DFT results

Within vdW-DF-cx, C11b NbSi2 (space group I4/mmm) (+6.75% shear strain between [100] and [001]) is found to have a N(E) within ~0.2 eV of E_F of 0.337 states/eV per atom, a mean magnitude of the group velocity on the Fermi surface of 6.448 10⁵ m/s, an E_strain of 37.97 meV atom⁻¹ and a shear stress σ_s of 12.10 GPa.
Experiment gives unstrained MoMgO4 (C2/m) a volume of 13.23 Å³/atom (293 K, diffraction). beta-MoMgO4 (+3% strain applied along the [100] axis) was studied in DFT-HSE06, where its V/N equals 13.6 Å³ per atom.